First-principles data

Within r2SCAN+rVV10, SnBi4S7 [P-3m1, trigonal] (+2.4% uniaxial strain along [11-20], other dimensions held) is found to have a calculated band gap of 0.67 eV.

Within DFT-LDA, NiAuTe [P4/nmm, tetragonal] is found to have a calculated band gap of 0.00 eV.

Within TPSS, Ca2PtAu [Fm-3m, cubic] is found to have a calculated band gap of 0.00 eV.

Ca2CdSbBi [Cmc2_1, orthorhombic] (on the lattice of Ca2MgSbBi) was studied in MS-B86bl, where its calculated band gap equals 0.25 eV.

Within HSE06+D3(BJ), BeTe [R-3m, rhombohedral] is found to have a calculated band gap of 2.54 eV. Measurements on BeTe (zincblende, F-43m) find a band gap of 2.7 eV.

Within DFT (PBEsol), Hg4SSeTe2 [I-42m, tetragonal] (+2.4% uniaxial strain along [110]) is found to have a calculated band gap of 0.00 eV.

Within DD-r2SCANH, SrMgS2O8 [P-3m1, trigonal] (on the lattice of CaMgS2O8) is found to have a calculated band gap of 10.59 eV.

NiPtAu8 [P4/m, tetragonal] was studied in HISS, where its calculated band gap equals 0.00 eV.

Within HSE06 hybrid DFT, NaGaIn2Cl6 [R-3] is found to have a calculated band gap of 3.39 eV.

K3ClBr2 [P-3m1, trigonal] (at 0.5 GPa) was studied in HSE06 hybrid DFT, where its calculated band gap equals 5.80 eV.

Within HSE06 hybrid DFT, SrMgPtGe2 [I-4m2, tetragonal] (+2.25% biaxial strain in the (001) plane, other dimensions held) is found to have a calculated band gap of 0.00 eV.

Si2GeSn [R3m, rhombohedral] (at 2 GPa) was studied in HSE06 hybrid DFT, where its calculated band gap equals 0.45 eV.